Computed values

According to DFT-PBE, K2Au8Sn3Ge (Fmm2) (remark: doubtful: the cell and its end members may not have kept one structure) has an energy of mixing from KAu4Sn2 and KAu4Ge2 in the I4/mcm structure of 2.591 meV/atom.
At the DFT-PBE level, the (001) surface of B20 MnSi (P213) (4.5 Å film) shows a mean distance to the nearest neighbour of 2.359 Å, a distance between the film's outermost nuclei of 3.052 Å and a shortest distance between two atoms of 2.330 Å.
At the HSE06@PBE level, rhombohedral Mg₂O₆SiSn (R3, rhombohedral) shows a calculated band gap of 5.32 eV.
According to PET-MAD-S 1.6 (machine-learned potential), a neutral Sn-on-Ge antisite (site 1 of 3) in SnGe3SeTe3 (P1) (under -1% of biaxial strain in the (001) plane (on the ordered crystal's own axes), 32-atom cell, from the pure elements) has a formation energy of -0.37 eV.
At the WC level, the (11-20) surface of CoNi2Si6 (P-3m1) (7.6 Å film) shows a density of states within about 0.2 eV of the Fermi level of 0.288 states/eV per atom.
At the DFT-PBEsol level, the orthorhombic B₄Cr (110) surface (Immm, orthorhombic) (d_slab = 4.9 Å) (remark: doubtful) shows a mean distance to the nearest neighbour of 1.750 Å, a distance between the film's outermost nuclei of 3.119 Å and a shortest distance between two atoms of 1.644 Å.
At the DFT-PBEsol level, the ferroelectric NNaO₂ (110) surface (d_slab = 8.9 Å) shows an ionization energy of 5.64 eV.
At the HSEsol level, an atomically thin sheet of GeIPSn shows a calculated band gap of 1.44 eV.
According to DFT-PBEsol, the rhombohedral Cd₂Pb₃SeTe₄ (11-20) surface (R-3m, rhombohedral) (d_slab = 4.4 Å) has a calculated band gap of 1.11 eV.
According to DFT-PBEsol, silicon-site germanium (Ge_Si) in cubic Be₄NiSi (F-43m, cubic) (on 1 of 8 sublattice sites) has a lattice constant a of 5.953 Å, a mean distance from the doped site to its 16 nearest neighbours of 2.536 Å and a change in volume per atom of 0.955 %.
According to r²SCAN+D3(BJ)-ATM, a neutral cadmium vacancy (V_Cd) (site 5 of 5) in rhombohedral Cd₅SSe₆Zn₂ (R3m, rhombohedral) (42-atom supercell, referenced to the pure elements) (remark: doubtful: it includes the strain energy of another functional's geometry) has a formation energy of 3.79 eV.
According to optB88-vdW, a neutral Si vacancy (site 1 of 4) in Si2CGe (P3m1) (32-atom cell, from the pure elements) (remark: doubtful: it includes the strain energy of another functional's geometry) has a formation energy of -0.26 eV.
According to DFT-PBE, an atomically thin sheet of ordered PbSe₀.₆₂₅S₀.₃₇₅ (remark: doubtful) has an electron affinity of 4.59 eV.
According to DFT-PBEsol, the hexagonal Laves phase Cr₂Ta (10-10) surface (d_slab = 12.6 Å) (remark: doubtful) has a density of states within about 0.2 eV of the Fermi level of 1.146 states/eV per atom.
According to LDA+SOC, rhombohedral NbS₂ (R-3m, rhombohedral) has a density of states within about 0.2 eV of the Fermi level of 0.564 states/eV per atom and a mean Fermi velocity of 4.612 10⁵ m/s.
At the PET-MAD-S 1.6 (machine-learned potential) level, cubic Cu₂O (Pn-3m, cubic) shows a volume of 12.7 Å³/atom. As measured, it has a volume of 12.97 Å³/atom (diffraction).
At the DFT-PBE level, neutral hafnium on the cobalt site (Hf_Co) (6-fold site) in cubic Co₇Ge₆Hf₄ (Im-3m, cubic) (34-atom supercell) shows a density of states within about 0.4 eV of the Fermi level of 0.502 states/eV per atom.
According to PET-OMat-S+D3(BJ) (machine-learned potential), an atomically thin sheet of trigonal PtS₂ (P-3m1, trigonal) (4 layers thick) has a cleavage energy of 0.64 J/m2.
According to PET-OMAD-S (machine-learned potential), monoclinic AlGa₃Sc₂Si₄Ta₂ (C2, monoclinic) has a shear modulus (Hill average) of 44.44 GPa, a Young's modulus (Hill average) of 118.8 GPa, a highest zone-centre vibration of the computed cell of 364.7 cm⁻¹ and an energy of mixing from ScTaGa2Si2 and ScTaAl2Si2 in the C2 structure of -2.108 meV/atom.
According to DFT-PBEsol, O substituting for N in WN (P63mc) (1 in 18) has a substitution energy of -1.73 eV.
At the DFT-PBEsol level, tetragonal Au₇Fe (I4/mmm, tetragonal) shows a density of states within about 0.4 eV of the Fermi level of 0.714 states/eV per atom and a largest spin moment on one atom of 3.108 μB.
At the optB86b-vdW level, the rhombohedral CoPd (11-20) surface (R-3m, rhombohedral) (d_slab = 9.4 Å) shows a density of states within about 0.2 eV of the Fermi level of 1.293 states/eV per atom, a spin polarisation near the Fermi level of -77.16 % and a largest spin moment on one atom of 2.005 μB.
According to DFT-PBE, neutral lanthanum on the gallium site (La_Ga) in orthorhombic Al₂AsGaLa₂ (Imm2, orthorhombic) (30-atom supercell) has a density of states within about 0.4 eV of the Fermi level of 0.390 states/eV per atom.
According to DFT-PBE, the (11-20) surface of α-MnTe (P63/mmc) (8.4 Å film) (remark: not the ground state) has a net magnetic moment of 2.13 μB/atom.